Compound	Symmetry	Case	Theory	Remark	Result	measured
cubic lanthanum zirconate	No. 227	-	HSE06	-	computed largest energy gap near the Fermi level 5.600 eV; computed gap between the highest occupied and lowest unoccupied levels 5.600 eV	-
triclinic Fe$_{3}$Al$_{2}$Si$_{3}$	No. 2	Ge at the Si position (Ge$_{Si}$) (6-fold site), sublattice concentration 1/12	r2SCAN+rVV10	-	computed largest energy gap near the Fermi level 0.409 eV; computed gap between the highest occupied and lowest unoccupied levels 0.409 eV	undoped Fe3Al2Si3 (P-1): band gap = 0.18 eV (polycrystal, Arrhenius plot of resistivity)
CsKZnSn	P21/m	Sr substituting for Cs, 1 in 8	HSE06	-	computed largest energy gap near the Fermi level 0.625 eV; computed gap between the highest occupied and lowest unoccupied levels 0.000 eV	-
Cd3Zn5S5Se3	Cm	P substituting for Se (next to 2 Cd and 2 Zn), 1 in 6	HSE06	-	computed largest energy gap near the Fermi level 1.721 eV; computed gap between the highest occupied and lowest unoccupied levels 0.000 eV	-
monoclinic Cd$_{6}$S$_{5}$Te	No. 8	neutral vacancy on the S sublattice (V$_{S}$) (site 5 of 5), 36-atom simulation cell	LDA	-	computed largest energy gap near the Fermi level 0.701 eV; computed gap between the highest occupied and lowest unoccupied levels 0.701 eV	-
monoclinic PdGeS$_{3}$	No. 12	Ga at the Ge position (Ga$_{Ge}$), sublattice concentration 1/6	r2SCAN	-	computed largest energy gap near the Fermi level 1.196 eV; computed gap between the highest occupied and lowest unoccupied levels 0.000 eV	-
Zn2SiO4	I-42d	Ge substituting for Si, 1 in 4	PBEsol	-	computed largest energy gap near the Fermi level 2.459 eV; computed gap between the highest occupied and lowest unoccupied levels 2.459 eV	undoped Zn2SiO4 (willemite, R-3): band gap = 5.4 eV
tetragonal Cu$_{2}$GaAlTe$_{4}$	No. 82	Sn at the Al position (Sn$_{Al}$), sublattice concentration 1/4	AK13	-	computed largest energy gap near the Fermi level 0.278 eV; computed gap between the highest occupied and lowest unoccupied levels 0.000 eV	Cu2GaAlTe4 (alloy, I-42d): band gap = 1.65 eV (film, optical absorption)
monoclinic Ca$_{2}$CrPO$_{7}$	No. 8	neutral vacancy on the O sublattice (V$_{O}$) (site 1 of 5), 33-atom simulation cell	HISS	doubtful	computed largest energy gap near the Fermi level 1.154 eV	-
cubic Na3PSe4	I-43m	Sb substituting for Se, 1 in 16	HSE06	-	computed largest energy gap near the Fermi level 1.052 eV; computed gap between the highest occupied and lowest unoccupied levels 0.000 eV; net spin magnetisation per cell 1 Bohr magnetons; highest spin moment of any atom 0.291 Bohr magnetons	-
rhombohedral TlCoB$_{2}$O$_{6}$	No. 148	-	LDA	-	computed largest energy gap near the Fermi level 0.951 eV; computed gap between the highest occupied and lowest unoccupied levels 0.951 eV	-
trigonal Ga$_{3}$PAsSb	No. 156	-	HSE06	-	computed largest energy gap near the Fermi level 0.374 eV; computed gap between the highest occupied and lowest unoccupied levels 0.374 eV	-
monoclinic Ge$_{4}$Si	No. 12	neutral Ge-on-Si antisite (Ge$_{Si}$), 30-atom simulation cell	HSE06@PBE	-	computed largest energy gap near the Fermi level 0.913 eV; computed gap between the highest occupied and lowest unoccupied levels 0.913 eV	undoped Ge0.8Si0.2 (alloy, Fd-3m): band gap = 0.86 eV (single crystal)
BaN6	P21/m	Ge substituting for N (site 5 of 6), 1 in 48	HLE16	doubtful	computed largest energy gap near the Fermi level 1.466 eV	-
monoclinic Ge$_{2}$VF$_{8}$	No. 12	neutral vacancy on the F sublattice (v$_{F}$) (next to 1 V), 33-atom simulation cell	r2SCAN+D3(BJ)	doubtful	computed largest energy gap near the Fermi level 0.727 eV	-
In2AlP2As	Cm	neutral P vacancy (site 3 of 4), 36-atom cell	revTPSS	-	computed largest energy gap near the Fermi level 0.470 eV; computed gap between the highest occupied and lowest unoccupied levels 0.000 eV	-